DFT results

Crystal & Symmetry & Method & Result & measured \\
\hline
B4N3P & No. 156 & r2SCAN-L & N(E) within ~0.2 eV of EF 0.032 states/eV per atom & - \\
HfSnSe3Te & No. 156 & rVV10 & average volume per atom 27.9 Å^3/atom & - \\
pyrite-type SnO2 & - & r²SCAN & frequency of the lowest Γ-point optical mode (negative values denote imaginary frequencies) 110.0 1/cm & - \\
Ge6SiC & No. 160 & optB86b-vdW & N(E) within ~0.2 eV of EF 0.071 states/eV per atom & - \\
CsSrAs & No. 129 & N12-SX & calculated lowest direct bandgap 1.771 eV & - \\
BaLaS2F & No. 129 & r2SCAN+SOC & formation energy -2.96 eV per atom & - \\
RbBrCl2 & No. 166 & r²SCAN & formation energy -1.26 eV per atom & RbBrCl2 (phase not stated): formation enthalpy = -116.2 kcal/mol, or -1.26 eV/atom (298 K) \\
NiSi2 & No. 225 & revTPSS & average volume per atom 12.9 Å^3/atom & volume = 13.17 Å³/atom (diffraction) \\
MgCrF6 & No. 148 & MS-PBEl & net magnetic moment μ 0.25 Bohr magnetons per atom & - \\
Cd4Zn2Se2Te3S & No. 1 & PBEsol & K0 51 GPa & - \\
MgTe & No. 156 & r²SCAN & frequency of the lowest Γ-point optical mode (negative values denote imaginary frequencies) 15.30 1/cm; average ε∞ 4.956; polarization-averaged long-wavelength refractive index 2.226; extraordinary minus ordinary refractive index 0.004 & - \\
BaGa3Al4 & No. 123 & PBEsol & average volume per atom 20.6 Å^3/atom & - \\